Simulation summary

Within DD-RSH-CAM, ZnCd3Se3Te in No. 8 (+1.5% strain along [100], no Poisson relaxation) is found to have a computed bandgap of 1.64 eV.
Within PBEsol, MgCa2PAs in No. 36 ((010)-plane biaxial strain: +2.4%) is found to have a computed bandgap of 1.09 eV.
RhAu7 in No. 225 was studied in WC, where its computed bandgap equals 0.00 eV.
In experiments on unstrained Mn3Si (Fm-3m), the band gap is 0 eV (a metal, no gap). Mn3Si in No. 223 (lattice fixed to that of Mo3Si) was studied in WC, where its computed bandgap equals 0.00 eV.
Within r²SCAN+D3(BJ), CdSiS3 in R-3 is found to have a computed bandgap of 1.70 eV.
Within MS2, HgMgSe2 in No. 123 is found to have a computed bandgap of 0.00 eV.
As measured, unstrained BaSiN2 (Cmce) has an optical gap of 4.1 eV (roughly, at an unstated temperature). BaSiN2 in No. 122 ((110)-plane biaxial strain: +2.4%) was studied in r2SCAN, where its computed bandgap equals 2.56 eV.
ZnBe2HgS2Se2 in No. 35 was studied in GW (G0W0 from PBEsol), where its computed bandgap equals 2.30 eV.
NiWF6 in R-3 was studied in HSE06, where its computed bandgap equals 2.08 eV.
Within HSE06, Pt2Mo in No. 71 (-2% [010] uniaxial strain) is found to have a computed bandgap of 0.00 eV.
Within HSE06, Pd2TlRbCs2S4 in No. 8 ([001]–[010] shear strain: +1.12%) is found to have a computed bandgap of 2.21 eV.
Within LDA, WNbTa2S6 in No. 146 is found to have a computed bandgap of 0.00 eV.
PtSeO4 in No. 82 (lattice fixed to that of PtSO4) was studied in WC, where its computed bandgap equals 1.24 eV.
Within HISS, Ca2P in No. 166 is found to have a computed bandgap of 0.00 eV.
BTaO4 in F-43m was studied in HISS+SOC, where its computed bandgap equals 7.16 eV.
Ru2NbTi in No. 123 ([100]–[001] shear strain: +2.4%) was studied in HSE12, where its computed bandgap equals 0.00 eV.
In2SrBa2P4 in No. 12 was studied in HSE06, where its computed bandgap equals 1.11 eV.
Within DD-r²SCANH, Cd4SSe2Te in No. 8 is found to have a computed bandgap of 1.65 eV.
GaAuBi2 in R3m (at 3 GPa) was studied in HSE06, where its computed bandgap equals 0.00 eV.
PtIrMg4Si2 in No. 187 (lattice fixed to that of Mg4IrPtAl2) was studied in SCAN+rVV10, where its computed bandgap equals 0.00 eV.
Within HISS, Sn4Cr in No. 229 (lattice fixed to that of CrAl4) is found to have a computed bandgap of 0.00 eV.
Within WC, ZnAgCdPt in No. 99 (lattice fixed to that of PtAuAgZn) is found to have a computed bandgap of 0.00 eV.
Within PBEsol+DMFT, TiPtSi in F-43m (+1% biaxial strain in the (001) plane, other dimensions held) is found to have a computed bandgap of 0.84 eV.
CuNbVO6 in P1 was studied in PBEsol, where its computed bandgap equals 0.61 eV.
Within DD-RSH-CAM+SOC, Au2Sr2AsPO8 in No. 38 is found to have a computed bandgap of 4.19 eV.
Within HSE06, NiGe2 in No. 225 is found to have a computed bandgap of 0.00 eV.
In the lab, AlCu (body-centered orthorhombic) shows a band gap of 0 eV (metallic, no gap). Within r2SCAN, AlCu in No. 51 is found to have a computed bandgap of 0.00 eV.
In the lab, AlTa2C (P63/mmc) shows a band gap of 0 eV (211 MAX phase, a metal, no gap). AlTa2C MAX phase in No. 194 was studied in rMS-RPBEl, where its computed bandgap equals 0.00 eV.
Within r²SCANh+SOC, CuLaMgP2 in No. 156 ((11-20)-plane biaxial strain: -1.6%) is found to have a computed bandgap of 1.18 eV.
Within HSE06, CaPtP in P63/mmc is found to have a computed bandgap of 0.00 eV.
Within HSE12, Ni2Te in No. 63 is found to have a computed bandgap of 0.00 eV.
Within HISS, Al2S2Te in No. 12 is found to have a computed bandgap of 1.59 eV.